Computed values

CaSrSb₄O₈ (space group Cm, #8) / SCAN+rVV10 / median optical excitation energy: 6.953 eV
Sc2TaVO8 (space group Amm2) / r²SCAN / conduction-band effective mass: 1.64 m_0
In5SnAsP2Te (space group P1) / HSE06 / computed direct band gap: 0.602 eV
Mo₃W₂Ta₃ (space group Pmmm, #47), -1% biaxial strain in the (001) plane / r²SCAN / electronic density of states near the Fermi level (within about 0.2 eV): 0.483 states/eV per atom / total energy per atom referenced to zero strain: 5.161 meV/atom / avg. in-plane stress (+ = tension): -4.942 GPa
GaScY₆N₈ (space group P2/m, #10) / WC (remark: doubtful: the gap is so narrow that the bands may be inverted) / conduction-band effective mass: 0.18 m_0
AlFe₂Mn (space group F4̄3m, #216) / GGA-PBEsol (remark: not the ground state) / cell volume per atom: 12 Å^3/atom
orthorhombic tridymite (silica) (space group C222₁, #20), -1% uniaxial strain along [100] / HSE06 (remark: doubtful) / mh* (harmonic average over directions): 2.426 m_0
CsKIn2O2 (space group Cm) / MACE-MPA-0 (machine-learned potential) / compression modulus: 14 GPa
Sc₂Ba₂O₅ (space group P4/mmm, #123), at 20 GPa / rigid-ion Morse (force field) / cell volume per atom: 14 Å^3/atom
SnMn₂YSi (space group I4mm, #107), -1% uniaxial strain along [110] / PET-OMat-S (machine-learned potential) / total energy per atom referenced to zero strain: 0.864 meV/atom / tension-positive uniaxial stress: -1.569 GPa
IrFe₃Sc₁₁ (space group Fm3̄m, #225) / GGA-PBE / max. atomic spin moment ms: 0.000 Bohr magnetons
3R-molybdenum diselenide (space group R3m, #160), -1% uniaxial strain along [0001] / LDA / computed direct band gap: 1.544 eV; vs lab value: unstrained MoSe2 (2H, P63/mmc): smallest direct gap = 1.6 eV
H₄CrNBr₃ (space group P6₃, #173) / r²SCAN / ρ: 3.347 g/cm3 / nearest-neighbor distance averaged over all atoms: 1.679 angstrom / a-axis length: 7.432 angstrom / lattice parameter c: 6.426 angstrom / mean distance between the chromium site and the 6 closest atoms: 2.652 angstrom
MgPbS₂ (space group P3m1, #156), at 4 GPa / GGA-PBEsol / mh* (harmonic average over directions): 0.555 m_0
Zr6FeAl2 (space group P-62m) / revTPSS / electronic density of states near the Fermi level (within about 0.2 eV): 1.131 states/eV per atom
SrPb₄Te₅ (space group R3̄m, #166), -0.8% biaxial strain in the (0001) plane / PET-OMat-S (machine-learned potential) / total energy per atom referenced to zero strain: 0.679 meV/atom / avg. in-plane stress (+ = tension): -0.380 GPa
GaPtHf₄ (space group I422, #97) / LDA / electronic density of states near the Fermi level (within about 0.2 eV): 1.026 states/eV per atom
Ba2SnOS3 (space group Immm) / rSCAN (remark: doubtful: it includes the strain energy of another functional's geometry) / ΔEf: -1.8 eV/atom
Al₂Ga₅As₅Sb₂ (space group R3m, #160) / GFN1-xTB (tight binding) / cell volume per atom: 25 Å^3/atom
Ni₂Pd₃ (space group C2/c, #15), no spin / HSE06 / electronic density of states near the Fermi level (within about 0.2 eV): 0.937 states/eV per atom
Fe₆NbTi₅ (space group Immm, #71) / SevenNet-l3i5 (machine-learned potential) / compression modulus: 189 GPa
SnPb₄Se₄Te (space group R3m, #160) / HSE06 / computed band gap: 0.5 eV; vs lab value: SnPb4Se4Te (alloy, Fm-3m): band gap = 0.14 eV (300 K, handbook value)
Ag₄Cl₂IBr (space group Aem2, #39) / MVS / computed band gap: 2.1 eV
Hg2NCl (space group P63/mmc) / GGA-PBEsol / compression modulus: 60 GPa